Calculated properties

When β-AlGaO3(100) surface in #12 (6.0 Å thick layer) is calculated with DFT-r2SCAN, the theoretical lowest direct band-gap energy E_dir is 4.065 eV. When AlGaO3 (alloy, R-3c) is measured, the band gap is 6.45 eV (film, XPS energy-loss onset).

We ran HSE06@PBE on ordered Hf0.5Zr0.5O2(010) surface in #7 (5.0 Å thick layer) and found that its ionization energy is 8.40 eV.

When ordered W0.5Mo0.5N in #58 is calculated with PET-MAD-S 1.6 (machine-learned potential), the lowest zone-centre optic mode frequency (negative when imaginary) is -233.2 cm^-1.

When BaS(11-20) surface in #194 (6.6 Å thick layer) is calculated with HSE06@PBE, the theoretical bandgap is 2.55 eV. Experiment gives bulk BaS (Fm-3m) a band gap of 3.81 eV (an indirect gap, at an unstated temperature).

When Co3Si2 in P-6m2 is calculated with DFT-PBEsol, the mean atomic volume is 11.5 Å³ per atom.

When As substituting for S (next to 3 Ti) in S4SnTi in #164 ((0001)-oriented, in-plane biaxial strain of -1.2%, 1 of 16 sites doped) is calculated with PBE+D3(BJ), the unit cell dimension a is 3.488 Å, the lattice parameter c is 11.19 Å, the average distance from the dopant site to its 3 nearest neighbors is 2.579 Å and the ΔV/V (per-atom volumes) is -1.894 %.

We ran HSE06@PBE on MgN2Si(11-20) surface in #160 (6.2 Å thick layer) and found that its electron affinity χ is 2.95 eV.

When CoGeNiSi in #25 is calculated with DFT-PBE, the formation energy per atom is -0.26 eV/atom.

When AsBiGaIn(11-20) surface in #160 (11.0 Å thick layer) is calculated with r2SCAN+D4, the theoretical lowest direct band-gap energy E_dir is 0.572 eV.

We ran AM05 on GaInS3(010) surface in #9 (6.7 Å thick layer) and found that its electron affinity χ is 4.51 eV.

We ran AM05 on ordered Zr0.5Ti0.5O2(001) surface in #12 (19.4 Å thick layer) (remark: doubtful: it includes the strain energy of another functional's geometry) and found that its E_surf is 1.17 J m-2.

When GeO4Zn2(110) surface in #122 (12.6 Å thick layer) is calculated with DFT-PBEsol, the E_surf is 0.91 J m-2.

When Pb substituting for Ga (site 4 of 5) in AlGa5Sb6 in #156 (sublattice concentration 1/15) is calculated with DFT-r2SCAN (remark: doubtful), the substitution energy is 1.20 eV.

When the (110) surface of B2 RuTi in Pm-3m (8.6 Å film) is calculated with DFT-PBEsol, the work function is 4.64 eV.

When the (11-20) surface of Ge3C in P3m1 (3.6 Å film) is calculated with PET-OMAD-S (machine-learned potential), the E_surf is 0.55 J m-2.

When neutral antisite Se on the S sublattice (site 2 of 7) in NbS7SeW3 in #156 (supercell size: 36 atoms, reference: pure elements) is calculated with DFT-PBE (remark: doubtful: it includes the strain energy of another functional's geometry), the formation energy is 0.52 eV.

When neutral antisite Nb on the W sublattice (site 2 of 2) in ordered Ta0.5Nb0.5WSe4 in #25 (24 atoms per supercell) is calculated with rev-vdW-DF2, the average outward movement of the atoms coordinating the defect site is 0.030 Å and the maximum host-atom displacement Δr_max is 0.030 Å.

When a neutral missing Co atom (4-fold site) in Co7Ge6Hf4 in #229 (supercell size: 34 atoms, reference: pure elements) is calculated with DFT-PBEsol, the formation energy is 1.85 eV.

We ran HSE06@PBE on anti-K2NiF4-type Bi2Ca4O(100) surface (9.4 Å thick layer) and found that its theoretical lowest direct band-gap energy E_dir is 0.650 eV.

When neutral interstitial F in tetragonal rutile O2Sn (24 atoms per supercell) is calculated with HSE03, the theoretical width of the largest electronic gap close to EF is 1.596 eV, the theoretical energy separation between the highest filled and lowest empty states is 1.596 eV, the cell spin magnetic moment is 1 Bohr magnetons and the maximum spin magnetic moment on a single atom is 0.378 Bohr magnetons. Experiment gives undoped O2Sn (tetragonal, P42/mnm) a band gap of 3.6 eV.

When a neutral Ga vacancy (site 4 of 4) in Ga4TeSe3 in P3m1 (32-atom cell) is calculated with rVV10, the theoretical width of the largest electronic gap close to EF is 0.389 eV and the theoretical energy separation between the highest filled and lowest empty states is 0.000 eV.

We ran DFT-PBEsol on Ir substituting for Pt in Al4Ni3Pt in #12 (sublattice concentration 1/4) and found that its substitution energy is 0.19 eV.

When Cu3Ti-type Cu3Sn(100) surface (8.5 Å thick layer) is calculated with WC, the near-Fermi-level density of states (DOS, window half-width ≈ 0.2 eV) is 0.328 states/eV per atom.

We ran PET-OMAD-S+D3(BJ) (machine-learned potential) on ordered In0.6Al0.4As in #44 and found that its compression modulus is 64 GPa.